PET-OMat-S (machine-learned potential) gives Zn4TaNbN6 (C2, No. 5) a bulk elastic modulus of 146 GPa.
SevenNet-0 (machine-learned potential) predicts that CuInSn (P42/mmc, No. 131) has a cell volume per atom of 22 Å³/atom.
r2SCAN+D3(BJ)+SOC predicts that Ba3HfTi2P6 (C2/m, No. 12) has an average DOS within approximately ±0.4 eV of the Fermi level of 0.230 states/eV per atom and a mixing enthalpy with respect to R-3m BaTiP2 and R-3m BaHfP2 of 8.154 meV atom⁻¹.
r2SCAN meta-GGA predicts that NiAu3 (P4/mmm, No. 123) (-4.5% biaxial strain in the (001) plane) has a cell volume per atom of 16 Å³/atom.
DFT-LDA gives Ge3As4 (Fd-3m, No. 227) an average DOS within approximately ±0.4 eV of the Fermi level of 0.577 states/eV per atom.
HSE06 hybrid DFT predicts that CdLa3O (Pm-3m, No. 221) (remark: without LO-TO splitting) has a highest Γ-point phonon frequency of 338 1/cm.
bond-order (force field) predicts that zinc-blende CdTe (F-43m) (+1.12% shear strain between [001] and [110]) has an energy difference ΔE with respect to the unstrained lattice of 0.264 meV atom⁻¹ and a stress in shear of 0.221 GPa.
rVV10 gives Sb4Se3 (R-3m, No. 166) (at 2 GPa) a relative volume variation of -4.482 %.
Experiment gives Bi2Te2Se (R-3m) a highest zone-centre phonon of 155 cm⁻¹ (at 10 K, by Raman scattering, on a single crystal). r2SCAN+D3(BJ) gives tetradymite-type Bi2Te2Se (+3% uniaxial strain along [1-100], other dimensions held) (remark: without LO-TO splitting) a highest Γ-point phonon frequency of 150 1/cm.
HSE06 hybrid DFT predicts that Ca4Bi6O13 (Amm2) (remark: without LO-TO splitting) has a highest Γ-point phonon frequency of 686 1/cm.
GGA-PBEsol predicts that RbCsGaF5 (Pmmm) has a theoretical direct gap Eg,dir of 5.794 eV.
r2SCAN meta-GGA gives TaWN2 (P-6, No. 174) a cell volume per atom of 11 Å³/atom.
PET-MAD-S 1.6+D3(BJ) (machine-learned potential) predicts that CaAg2SiS4 (I222, No. 23) (remark: without LO-TO splitting) has a highest Γ-point phonon frequency of 513 1/cm.
GGA-PBEsol predicts that FeNi2Cu (P4/mmm, No. 123) has a lowest zone-center optical phonon frequency (negative if imaginary) of 154.5 1/cm.
HSE12s gives Ag2CuSiS4 (I-4, No. 82) a theoretical bandgap energy of 0.0 eV.
As measured, VB2 (P6/mmm) has a resistivity of 13 μΩ cm and a resistivity of 16 μΩ cm (AlB2 type, 293 K). r2SCAN meta-GGA gives hexagonal VB2 an ab-plane electron-phonon resistivity at 300 K of 9.206 μΩ-cm, a phonon-limited resistivity along the c axis at 300 K of 6.439 μΩ-cm, an e-ph coupling constant of 0.315 and a mean free path of electrons at 300 K of 9.503 nm.
r2SCAN meta-GGA predicts that MgCd3SeTe3 (Cm, No. 8) has a unit cell dimension a of 16.81 Å, a cell parameter along the b axis of 4.554 Å, a c-axis length of 7.852 Å, a calculated density of 5.146 g/cm3, an average nearest-neighbor distance of 2.731 Å and a β (conventional cell) of 117.8 degrees.
optPBE-vdW gives HfZrSi2O8 (I-4, No. 82) (+2.4% biaxial strain in the (001) plane) an energy difference ΔE with respect to the unstrained lattice of 15.87 meV atom⁻¹ and a mean biaxial stress (tension positive) of 10.50 GPa.
GLLB-SC predicts that Mg3ZnO4 (Cmmm) (+1.2% biaxial strain in the (001) plane) has a theoretical direct gap Eg,dir of 5.984 eV.
DFT-LDA predicts that Bi3O4Cl (P4/mmm, No. 123) (on the lattice of Bi3O4Br) has a lowest zone-center optical phonon frequency (negative if imaginary) of 53.05 1/cm, an ε∞ (isotropic average) of 6.328, a polarization-averaged long-wavelength refractive index of 2.515 and an extraordinary minus ordinary refractive index of -0.163.
r2SCAN+rVV10 gives TlTeH (P-1, No. 2) (remark: doubtful: it relaxed to a cell whose proportions differ from the given one's by over 8%) a lowest zone-center optical phonon frequency (negative if imaginary) of 13.27 1/cm.
BEEF-vdW gives Sb2CrO2Se3 (I4/mmm) a cell volume per atom of 19 Å³/atom.
HSE06 hybrid DFT predicts that La2CoNiO6 (R-3, No. 148) (+3.6% shear strain between [11-20] and [1-100]) has a largest on-site spin moment of 1.576 μ_B.
HISS+SOC gives Zr4FeCo (I422) a theoretical bandgap energy of 0.0 eV.
PET-OMAD-S (machine-learned potential) gives Cd2ZnS2Te (Imm2, No. 44) a lowest zone-center optical phonon frequency (negative if imaginary) of 43.17 1/cm, a Tr(κL)/3 at 300 K of 6.037 W/mK and a mean phonon thermal conductivity κph at 300 K, excluding phonon-isotope scattering of 6.231 W/mK.
HSE06 hybrid DFT gives Cu3AuN (Pm-3m, No. 221) (remark: without LO-TO splitting) a highest Γ-point phonon frequency of 556 1/cm.
SCAN+rVV10 predicts that ordered AgSi0.5Sn0.5 (P4/mmm, No. 123) has a formation energy from the elements of 0.3 eV/atom.
GGA-PBEsol gives Y4HfZrN6 (C2/m, No. 12) (-3.6% biaxial strain in the (001) plane, other dimensions held) an average DOS within approximately ±0.4 eV of the Fermi level of 0.176 states/eV per atom, an energy difference ΔE with respect to the unstrained lattice of 58.13 meV atom⁻¹ and a mean biaxial stress (tension positive) of -21.16 GPa.
PBEsol+DMFT gives V2Mn3Si (R-3m, No. 166) a largest local d moment surviving at long times in the paramagnet of 1.071 μ_B, an instantaneous d-shell moment (maximum over sites) of 2.258 μ_B and a mass enhancement m*/m of 2.159.
PET-MAD-S 1.6 (machine-learned potential) gives β-MoGe2 (I4/mmm, No. 139) (-3.6% uniaxial strain along [100], other dimensions held) an energy difference ΔE with respect to the unstrained lattice of 19.14 meV atom⁻¹ and a σ_uniaxial (tensile > 0) of -11.61 GPa.
r2SCAN+SOC gives hexagonal antiperovskite Ba3NSb (P63/mmc, No. 194) a cell volume per atom of 33 Å³/atom.
WC predicts that Pd3Zn (Pm-3m, No. 221) (+1.5% biaxial strain in the (001) plane, other dimensions held) (remark: without LO-TO splitting) has a highest Γ-point phonon frequency of 216 1/cm.